First-principles data

GaIrBe₄ in F4̄3m
functional: PBEsol
heat of formation: -0.42 eV atom⁻¹

AuAg₃Se₂ in R32
functional: PBEsol
compression modulus: 54 GPa

Ru2Ge in P-62m
functional: rSCAN
calculated band gap: 0.00 eV

ZnSrP in C2/m, lattice parameters set to CaZnP values
functional: HSE06
calculated direct gap Eg,dir: 1.301 eV

Cu₇Rh in Fm3̄m
functional: AM05
calculated band gap: 0.00 eV

ZrTi₃C₂As₂ in P3m1
functional: PET-OMat-S (machine-learned potential)
heat of formation: -0.93 eV atom⁻¹

MgZn7O8 in P3m1
functional: r²SCAN+D4
⟨ε∞⟩: 4.052
static refractive index n(0) averaged over directions: 2.013

Bi₂Sn₂CaBa₃ in Fmmm
functional: PBEsol
cell volume per atom: 34.0 Å3/atom

TiNb2Mo3 in Cmmm
functional: HSE06
softest optical mode frequency at q = 0 (negative if unstable): 128.1 cm^-1

PbSiC in P3̄m1
functional: PET-OMat-S (machine-learned potential)
cell volume per atom: 22.2 Å3/atom

FePd in I41/amd, +1% biaxial strain in the (001) plane
functional: HSE06
remark: without LO-TO splitting
highest optical phonon frequency at Γ: 245 cm^-1

VTa₂C₃ in P3̄m1
functional: PET-OMAD-S (machine-learned potential)
single-crystal elastic constant C44: 216.1 GPa
Poisson's ratio (Voigt–Reuss–Hill average): 0.260
polycrystalline longitudinal sound velocity: 6.619 km s⁻¹
vt (polycrystal): 3.770 km s⁻¹
elastic Debye temperature θD: 574.7 K

Ga₃ZnHf₂ in R3̄m
functional: PET-MAD-S 1.6 (machine-learned potential)
remark: without LO-TO splitting
highest optical phonon frequency at Γ: 299 cm^-1

MgNb₂O₆ (magnesium niobate) in C2/m
functional: MACE-MPA-0 (machine-learned potential)
heat of formation: -2.77 eV atom⁻¹
measured: MgNb2O6 (Pbcn): formation enthalpy -2576 kJ/mol (powder, DSC heat of reaction of MgO with Nb2O5)

Lu₂SrS₂H₄ in I4/mmm
functional: HSE06
calculated direct gap Eg,dir: 2.758 eV

sulvanite copper niobium sulfide
functional: PBEsol
heat of formation: -0.63 eV atom⁻¹

InTiSeS in R3m, lattice parameters set to ZrInSeS values
functional: r²SCAN
ρλ perpendicular to the c-axis: 13.80 10⁻¹⁶ Ω m²
c-axis resistivity scaling figure of merit (ρ0λ): 89.47 10⁻¹⁶ Ω m²

GaRh₄Mg₂Si in P4/mmm
functional: optB88-vdW
heat of formation: -0.64 eV atom⁻¹

AlYN₂ in P3m1, -3% uniaxial strain parallel to [11̄00]
functional: GW (G0W0@r²SCAN)
calculated direct gap Eg,dir: 3.702 eV

ThNa₂As₂ in P3̄m1
functional: PBEsol
shear modulus (VRH average): 27.76 GPa
VRH Young's modulus: 69.02 GPa
single-crystal elastic constant C11: 95.72 GPa
single-crystal elastic constant C12: 29.06 GPa
single-crystal elastic constant C13: 27.56 GPa

Cd5MgSTe5 in P3m1
functional: PBEsol
cell volume per atom: 32.4 Å3/atom

GaPtSi in F4̄3m
functional: HSE06
DOS within ~0.2 eV of EF: 0.310 states/eV per atom
average electron speed at the Fermi level: 10.12 10⁵ m/s

Mo₂SrSi₂C in P4/mmm
functional: HSE06
single-crystal elastic constant C33: 243.2 GPa
single-crystal elastic constant C44: 96.10 GPa
Poisson's ratio (Voigt–Reuss–Hill average): 0.205
polycrystalline longitudinal sound velocity: 7.254 km s⁻¹
vt (polycrystal): 4.420 km s⁻¹
elastic Debye temperature θD: 573.1 K

Be3CdSeTe3 in R3m
functional: PBEsol
remark: doubtful
static relative permittivity: 10.1